First-principles data

CdP2 (Pna21), -0.5% uniaxial strain along [010] | PET-OMat-S+D3(BJ) (machine-learned potential) | atomic volume 22.9 Å3/atom [measured: unstrained CdP2 (Pna21): volume = 23.07 Å³/atom (diffraction)]
GeSb2Se2Te2 (R-3m), -2% biaxial strain in the (10-10) plane | r²SCAN | atomic volume 26.8 Å3/atom
hexagonal CaCdSn (#186) | vdW-DF-cx | atomic volume 25.7 Å3/atom
trigonal Hf$_2$MoSiC$_4$ (#156), +2.25% [1$\bar{1}$00] uniaxial strain | GGA-PBEsol | atomic volume 13.5 Å3/atom
orthorhombic K$_2$Mg$_3$SnP$_4$ (#21) | GGA-PBEsol | atomic volume 25.2 Å3/atom
SrSn5Te6 (C2/m) | PET-OMat-S (machine-learned potential) | atomic volume 34.0 Å3/atom
KRhS2 (P-3m1) | r²SCAN | atomic volume 20.2 Å3/atom
tetragonal YNbO$_4$ | PET-OMAD-S (machine-learned potential) | atomic volume 12.1 Å3/atom [measured: YNbO4 (C2/c): volume = 12.22 Å³/atom (diffraction)]
hexagonal WTaS$_2$Se$_2$ (#187) | DFT-LDA | atomic volume 19.0 Å3/atom
tetragonal HfSn$_3$O$_8$ (#115) | rMS-RPBEl | atomic volume 14.1 Å3/atom
SbN2S2 (C2/m) | r²SCAN+D3(BJ) | atomic volume 22.8 Å3/atom
trigonal B$_5$Al$_3$P$_5$As$_3$ (#156) | r²SCAN | atomic volume 15.6 Å3/atom
CaAu4Sb2 (R-3m) | r²SCAN | atomic volume 22.7 Å3/atom
monoclinic Zr$_2$Te$_3$SeCl$_4$ (#8) | r²SCAN+D3(BJ) | atomic volume 28.0 Å3/atom
ilmenite-type ZnSnO$_3$ | DFT-LDA | atomic volume 11.1 Å3/atom
trigonal CsTlSnF$_6$ (#149) | PET-MAD-S 1.6 (machine-learned potential) | atomic volume 23.4 Å3/atom
monoclinic BaSnHgO$_2$Cl$_2$ (#8) | mBEEF | atomic volume 24.2 Å3/atom
InAl4BP6 (P3m1) | SevenNet-0 (machine-learned potential) | atomic volume 20.0 Å3/atom
tetragonal Pb$_5$Sb$_2$OTe (#123) | DFT-LDA | atomic volume 28.7 Å3/atom
monoclinic AgAsO$_3$ (#12) | HSE | atomic volume 12.3 Å3/atom [measured: AgAsO3 (Pca21): volume = 13.57 Å³/atom (diffraction)]
BeZnSe2 (Pmc21) | MS1 | atomic volume 20.0 Å3/atom
orthorhombic HfPtZn (#63) | r²SCAN+D3(BJ)+SOC | atomic volume 16.7 Å3/atom
rhombohedral CaZn$_2$SO$_6$ (#148) | GGA-PBEsol | atomic volume 11.0 Å3/atom
trigonal HfZrN (#156) | MS2 | atomic volume 15.7 Å3/atom